First-principles data

| Formula | Symmetry | System | Functional | Result | experimental value |
|---|---|---|---|---|---|
| GeSi₂N₄ | #160 | +3% uniaxial strain along [0001] | GFN1-xTB (tight binding) | volume 9.6 Å^3/atom | - |
| ScAl₃B₂N₆ | #156 | at 16 GPa | DFT-HSE06 | theoretical smallest valence-to-conduction band gap at the same k-point 4.420 eV | - |
| AlP | #225 | on the lattice of AlAs | DFT-r2SCAN | theoretical bandgap energy 0.00 eV | unstrained AlP (zincblende, F-43m): band gap 2.45 eV (298 K, indirect) |
| ZnCdO₂ | #123 | - | DFT-PBEsol | formation energy -1.12 eV atom⁻¹ | - |
| orthorhombic CsPbBr₃ | #62 | +1% uniaxial strain along [100] | DFT-PBEsol | direction-averaged hole mass mh (harmonic mean) 1.448 mₑ; elastic strain energy 0.109 meV/atom; σ_uniaxial (tensile > 0) 0.119 GPa | unstrained CsPbBr3 (Pnma): hole mass 0.26 m_e (angle-resolved photoelectron spectroscopy) |
| SrHfBi₂Sb₂ | #39 | - | DFT-PBEsol | maximum first-shell Sr–neighbour separation r_max 3.615 Å | - |
| Cu₂GaAlO₄ | #164 | - | DFT (LDA) | effective mass of electrons 0.53 mₑ | - |
| Tl₂CdGeTe₄ | #121 | - | PET-OMat-S (machine-learned potential) | volume 33.6 Å^3/atom | volume 31.08 Å³/atom (175 K, diffraction) |